{"formula": "ordered W₀.₇₅Mo₀.₂₅S₂", "sg": "P6̄m2, no. 187", "case": "biaxial ε_∥ = -4.5%, (0001) plane", "xc": "GFN1-xTB (tight binding)", "volume per atom [Å³ per atom]": 16}
{"formula": "TaVO5", "sg": "Pm", "case": "at 1.5 GPa", "xc": "r2SCAN", "volume per atom [Å³ per atom]": 12, "observed": "TaVO5 (Pnma) at ambient pressure: volume 16.19 Å³/atom (diffraction)"}
{"formula": "ordered Ga₀.₅Al₀.₅P₀.₅Sb₀.₅", "sg": "R3m, no. 160", "xc": "MACE-MPA-0 (machine-learned potential)", "volume per atom [Å³ per atom]": 25}
{"formula": "HfNbSe₄", "case": "nanosheet", "xc": "WC", "workfunction [eV]": 5.1}